Simulation summary

We ran DFT-PBE on a (010) slab of ordered Zr0.5Hf0.5O2 (Pmmn, no. 59) (3.5 Å thick film) and found that its calculated electronic band gap is 3.69 eV.

We ran DFT-PBE on ordered Sn0.875Si0.125 (P-43m, no. 215) and found that its calculated electronic band gap is 0.00 eV.

Measurements on bulk Cs2HfCl6 (Fm-3m) find an optical gap of 5.6 eV (powder, photoluminescence excitation maximum of the intrinsic 375 nm emission). We ran HSE06@PBE on the (111) surface of Cs2HfCl6 (Fm-3m) (6.0 Å film) and found that its calculated electronic band gap is 5.93 eV.

When ordered AlAs0.2Sb0.5P0.3 (Pm, no. 6) is calculated with DFT-PBEsol, the calculated electronic band gap is 0.56 eV.

Experimentally, ZnO (phase not stated) has a band gap of 3.2 eV (near room temperature). When rock-salt ZnO (Fm-3m) is calculated with GW (G0W0 from PBE), the calculated electronic band gap is 2.04 eV.

We ran PBE+D3(BJ) on a (11-20) slab of Ge2SiC (R3m, no. 160) (7.1 Å thick film) and found that its calculated electronic band gap is 0.00 eV.

When Si0.5Ge0.5 (alloy, amorphous) is measured, the optical gap is 1.45 eV (film, hydrogenated a-Si,Ge:H, about 50 at.% Ge, glow discharge, Tauc plot). We ran hybrid DFT (HSE06) on zincblende Si0.5Ge0.5 and found that its calculated electronic band gap is 1.18 eV.

When a nanosheet of AlN (aluminum nitride) is calculated with HSE06@PBE, the calculated electronic band gap is 4.08 eV.

When BaAlSi (barium aluminum silicide) (P-6m2, no. 187) is calculated with DFT (r2SCAN), the calculated electronic band gap is 0.00 eV.

When ordered Cd0.125Hg0.375Zn0.5Se (R3m, no. 160) is calculated with hybrid DFT (HSE06), the calculated electronic band gap is 0.85 eV.

When Nb4C2PS (P-6m2, no. 187) is calculated with DFT-PBE, the calculated electronic band gap is 0.00 eV.

As measured, MgGeN2 (Pna21) has a band gap of 4.28 eV (film, optical transmittance). We ran hybrid DFT (HSE06) on wurtzite-derived MgGeN2 and found that its calculated electronic band gap is 3.85 eV.

Measurements on bulk TiN (rock-salt (B1), Fm-3m) find a band gap of 0 eV (a metal, no gap). We ran LDA (VWN) on a (001) slab of rocksalt TiN (Fm-3m, no. 225) (12.7 Å thick film) and found that its calculated electronic band gap is 0.00 eV.

When a (100) slab of PbCdS2 (lead cadmium sulfide) (Pmn2_1, no. 31) (5.8 Å thick film) is calculated with hybrid DFT (HSE06), the calculated electronic band gap is 1.40 eV.

When a (001) slab of InCl (indium chloride) (Cmcm, no. 63) (13.4 Å thick film) is calculated with HSE06@PBE, the calculated electronic band gap is 2.31 eV.

When the (11-20) surface of Cs2TiCl3Br3 (R3m) (14.8 Å film) is calculated with hybrid DFT (HSE06), the calculated electronic band gap is 2.92 eV.

Experimentally, BN (R3m) has an optical gap of 6.15 eV (film, 1 layer, 4 K, deep-UV reflectance contrast). When a sheet of r-BN (R3m) (4 layers) is calculated with DFT (r2SCAN), the calculated electronic band gap is 4.66 eV.

We ran WC on TiGeO4 (Cmmm, no. 65) and found that its calculated electronic band gap is 1.08 eV.

We ran DFT-PBE on CdZnO2 (P3m1) (remark: doubtful: the gap is so narrow that the bands may be crossed or inverted) and found that its calculated electronic band gap is 0.05 eV.

In experiments on Ta3Pb (Pm-3n), the band gap is 0 eV (a metal, no gap). We ran WC on intermetallic Ta3Pb (Pm-3n, no. 223) and found that its calculated electronic band gap is 0.00 eV.

When a nanosheet of ordered AlTe0.5Se0.5 is calculated with r²SCAN+D4, the calculated electronic band gap is 2.10 eV.

Measurements on bulk NbS2 (2H, P63/mmc) find a band gap of 0 eV (a metal, no gap). When a nanosheet of 2H-NbS2 (N = 3 layers) is calculated with PBE+D2, the calculated electronic band gap is 0.00 eV.

We ran DFT-PBEsol on a thin (100)-oriented layer of intermetallic AgCu2Sn (thickness ≈ 9 Å, indices referred to the ordered cell) and found that its calculated electronic band gap is 0.00 eV.

We ran HSEsol on Ga4Lu3InO12 (gallium lutetium indium oxide) (R3, no. 146) and found that its calculated electronic band gap is 4.25 eV.

We ran DFT-PBE on a (110) slab of MoGeSi (I4mm, no. 107) (7.0 Å thick film) and found that its calculated electronic band gap is 0.00 eV.

We ran PBEsol+D3(BJ) on a nanosheet of BiSbTe3 (R3m, no. 160) (number of layers: 1) and found that its calculated electronic band gap is 0.91 eV.

We ran HSE06@PBE on AlGaInBN4 (Pm, no. 6) and found that its calculated electronic band gap is 2.57 eV.

We ran DFT-PBE on a (001) slab of AgAsO2 (C2, no. 5) (6.3 Å thick film) and found that its calculated electronic band gap is 2.24 eV.

When intermetallic ZrVMnOs (F-43m, no. 216) is calculated with DFT-PBE, the calculated electronic band gap is 0.00 eV.

We ran rSCAN on AlIn2PAs2 (Pm, no. 6) and found that its calculated electronic band gap is 0.92 eV.

When ordered PdTe0.5Se1.5 (P2_1, no. 4) is calculated with HSEsol, the calculated electronic band gap is 0.00 eV.

When a (11-20) slab of Li2BiNbO6 (lithium bismuth niobium oxide) (R-3, no. 148) (7.7 Å thick film) is calculated with DFT (LDA), the calculated electronic band gap is 1.08 eV.